{"formula": "Mo3Co", "sg": "Cmmm", "xc": "DFT (PBEsol)", "phonon-limited resistivity at 300 K [μΩ cm]": 12.8}
{"formula": "In3Ga3Al2Sb8", "sg": "R3m", "xc": "PET-OMAD-S (machine-learned potential)", "lowest optical phonon at the zone centre (negative if imaginary) [cm⁻¹]": 20.37, "mean lattice thermal conductivity at 300 K [W/(m K)]": 7.785, "lattice thermal conductivity across the c axis at 300 K [W/(m K)]": 8.944, "lattice thermal conductivity along the c axis at 300 K [W/(m K)]": 5.468, "mean lattice thermal conductivity at 300 K with a single isotope of each element [W/(m K)]": 7.849}
{"formula": "CsRb₃Pd₂Te₄", "sg": "#5", "xc": "PBEsol+DMFT", "largest lasting moment of a d shell in the paramagnet [μB]": 0.000, "largest instantaneous moment of a d shell [μB]": 0.705}
{"formula": "Pb₂Ge₂STe₃", "sg": "#160", "case": "biaxially strained by +3.6% in the (0001) plane", "xc": "DFT-LDA", "lowest optical phonon at the zone centre (negative if imaginary) [cm⁻¹]": -55.83}
{"formula": "GeSi3", "sg": "P2/m", "case": "-1% biaxial strain in the (010) plane", "xc": "DFT (PBEsol)", "energy relative to the unstrained cell [meV/atom]": 2.528, "mean in-plane stress, positive in tension [GPa]": -1.963}
{"formula": "RuIrPbO₆", "sg": "#149", "case": "under an applied pressure of 8 GPa", "xc": "HSE06 hybrid DFT", "remark": "doubtful", "net moment [μB/atom]": 0.11}
{"formula": "LaCuSn", "sg": "#216", "xc": "r2SCAN meta-GGA", "energy of formation [eV/atom]": -0.67}
{"formula": "SrRhSn", "sg": "#129", "xc": "MACE-MPA-0 (machine-learned potential)", "elastic constant C44 [GPa]": 21.67, "Poisson's ratio (Hill average)": 0.273, "longitudinal speed of sound in a polycrystal [km/s]": 3.256, "transverse speed of sound in a polycrystal [km/s]": 1.818, "elastic Debye temperature [K]": 200.0}
{"formula": "ZrVSe₄", "sg": "#12", "xc": "rVV10", "density of states within about 0.2 eV of the Fermi level [states/eV per atom]": 0.559, "spin polarisation near the Fermi level [%]": 76.67, "shear modulus (Hill average) [GPa]": 20.51, "Young's modulus (Hill average) [GPa]": 52.08, "largest spin moment on one atom [μB]": 1.248, "Poisson's ratio (Hill average)": 0.270}
{"formula": "CuIn2PSe2", "sg": "I-4m2", "case": "at 8 GPa", "xc": "DFT (PBEsol)", "remark": "without LO-TO splitting", "top optical phonon [cm-1]": 353}
{"formula": "BeInAlS₄", "sg": "#82", "xc": "mBEEF", "mean electron mass [m_e]": 0.32}
{"formula": "BaAu₂ZnGa", "sg": "#119", "xc": "DFT (PBEsol)", "density of states within about 0.2 eV of the Fermi level [states/eV per atom]": 0.494, "shear modulus (Hill average) [GPa]": 12.95, "Young's modulus (Hill average) [GPa]": 36.61, "elastic constant C11 [GPa]": 93.84, "elastic constant C12 [GPa]": 54.84, "elastic constant C13 [GPa]": 64.29}
{"formula": "Pt₂SSe₂Te", "sg": "#156", "xc": "BEEF-vdW", "shear modulus (Hill average) [GPa]": 15.87, "Young's modulus (Hill average) [GPa]": 39.16, "elastic constant C11 [GPa]": 114.3, "elastic constant C12 [GPa]": 36.21, "elastic constant C13 [GPa]": 8.73}
{"formula": "titanium(IV) oxide", "sg": "#12", "xc": "r2SCAN meta-GGA", "theoretical band gap [eV]": 2.80, "expt.": "TiO2 (I41/amd): optical gap = 3.2 eV (the edge, not the first allowed direct transition, at room temperature, by optical absorption)"}
{"formula": "WTiSiGe3", "sg": "Amm2", "xc": "DFT (PBEsol)", "longitudinal speed of sound in a polycrystal [km/s]": 6.146, "transverse speed of sound in a polycrystal [km/s]": 3.809, "elastic Debye temperature [K]": 509.6}
{"formula": "Mg₃PtZn₂", "sg": "#123", "case": "in the Mg₃PtAu₂ lattice", "xc": "r2SCAN meta-GGA", "resistivity times mean free path, ρλ (along c) [10⁻¹⁶ Ω m²]": 10.88}
{"formula": "EuAg₂Zn₂", "sg": "#139", "case": "in the CaAg₂Zn₂ lattice", "xc": "DFT (PBEsol)", "remark": "doubtful", "density of states within about 0.2 eV of the Fermi level [states/eV per atom]": 1.033}
{"formula": "NiTaO₄", "sg": "#22", "case": "in the FeTaO₄ lattice", "xc": "r2SCAN meta-GGA", "mean distance to the nearest neighbour [Å]": 1.976, "mean distance from the Ni site to its 6 nearest neighbours [Å]": 2.014}
{"formula": "AuIn₂Cu₂Sb", "sg": "#166", "xc": "PET-OMAD-S (machine-learned potential)", "lowest optical phonon at the zone centre (negative if imaginary) [cm⁻¹]": 59.27}
{"formula": "La2Zn2Sn", "sg": "Immm", "xc": "PET-OMat-S (machine-learned potential)", "bulk modulus [GPa]": 53}
{"formula": "LiCa2PSe", "sg": "P4/mmm", "case": "-1.5% biaxial strain in the (001) plane", "xc": "DFT-LDA", "volume [Å³/atom]": 23.8}
{"formula": "CaGaN", "sg": "#131", "xc": "HSE06 hybrid DFT", "volume [Å³/atom]": 17.0, "expt.": "CaGaN (P4/nmm): volume = 16.05 Å³/atom (diffraction)"}
{"formula": "CaBiSe₃", "sg": "#12", "xc": "r2SCAN meta-GGA", "remark": "doubtful: two programs disagree under PBEsol", "hole mass (harmonic mean over directions) [m_e]": 0.471}
{"formula": "NbRu₂RhAl₂", "sg": "#10", "xc": "r2SCAN meta-GGA", "volume [Å³/atom]": 14.2}
{"formula": "Sc2InN3", "sg": "I4/mmm", "case": "+0.75% biaxial strain in the (001) plane", "xc": "evGW0@PBEsol", "theoretical smallest direct gap [eV]": 1.765}
{"formula": "ordered Mg₀.₂₅Zn₀.₇₅Se", "sg": "#25", "xc": "r2SCAN meta-GGA", "volume [Å³/atom]": 23.6}
{"formula": "Cs₄H₄S₂TeSe", "sg": "#8", "xc": "BLYP", "mean electron mass [m_e]": 0.42}
{"formula": "In₂Bi₂S₅", "sg": "#164", "xc": "vdW-DF-C09", "density of states within about 0.2 eV of the Fermi level [states/eV per atom]": 0.218}
{"formula": "Rb₂ZrCl₄Br₂", "sg": "#139", "case": "in the Rb₂TiCl₄Br₂ lattice", "xc": "r2SCAN meta-GGA", "mean electronic relative permittivity": 3.121, "long-wavelength refractive index (mean over directions)": 1.767, "birefringence (extraordinary less ordinary index)": 0.053}
{"formula": "In₂TaAlB₈", "sg": "#191", "xc": "DFT (PBEsol)", "energy of formation [eV/atom]": 0.02}
{"formula": "AgAuBi₂O₄", "sg": "#12", "xc": "r2SCAN meta-GGA", "mean electron mass [m_e]": 0.36}
{"formula": "InGaAl₂N₄", "sg": "#156", "xc": "WC+SOC", "theoretical smallest direct gap [eV]": 1.101}